TiPd2Ag4 in C2/m, #12 by PBEsol → V/N 15.8 Å³ per atom
Ca2Co2CuO5 in Amm2, #38, +2% biaxial strain in the (001) plane, other dimensions held by r²SCAN → magnetization M 0.48 μ_B/atom
KRb5Cu2Br4 in C2/m, #12, on the lattice of KRb5Au2Br4 by HSE06 → incompressibility 11 GPa
MoSi2-type Ti2Pd in I4/mmm, #139, +0.75% shear strain between [100] and [001] by PBEsol → computed bandgap 0.00 eV
CsHgScF6 in P312 by HSE06 → ΔH_f -3.02 eV/atom
Na2H2Te in C2/c, #15 by AM05 → VRH shear modulus G 9.38 GPa, E_VRH 24.11 GPa, polycrystalline Poisson's ratio ν (Hill average) 0.285, polycrystalline longitudinal elastic wave velocity v_l 3.275 km/s, transverse elastic wave velocity in the polycrystal 1.796 km/s
LiYbAg2Sb2 in P-3m1, #164, +3% biaxial strain in the (0001) plane by SevenNet-l3i5 (machine-learned potential) → V/N 23.8 Å³ per atom
CeAuOS in Cmme, #67 by PBEsol → V/N 17.5 Å³ per atom
NbRuIr2 in P4/mmm, #123 by optB88-vdW → incompressibility 308 GPa
W2Rh4CuNi in P4/nmm, #129 by BEEF-vdW → computed bandgap 0.00 eV
Fe7Ga in I4/mmm by r²SCAN → mean density of states in a window of roughly ±0.2 eV centred on E_F 0.532 states/eV per atom, spin polarisation in the vicinity of the Fermi level -35.37 %, VRH shear modulus G 58.36 GPa, E_VRH 156.9 GPa, elastic stiffness coefficient c11 285.0 GPa, elastic stiffness coefficient c12 90.38 GPa
americium antimonide (AmSb) in R-3m, #166 by LDA → V/N 28.9 Å³ per atom [experiment: AmSb (Fm-3m): volume 30.37 Å³/atom (diffraction)]
Cs2CuSnTeSe3 in Cm, #8 by HSE06 → maximum atom-resolved spin moment 0.284 Bohr magnetons
MgNiGaO4 in Imma, #74 by BEEF-vdW → magnetization M 0.14 μ_B/atom
Cs4PtO4 in C2/m, #12 by r²SCAN → shortest bond length from O to its first coordination sphere 1.947 Å, longest center-to-vertex distance in the O coordination polyhedron 1.947 Å
RhFeNi2O6 in R3, #146, R3 order with 50% unlike pairs by vdW-DF2 (remark: doubtful: it includes the strain energy of another functional's geometry) → energy measured from that of the R3 ordering with an unlike-pair fraction of 100% 4.191 meV per atom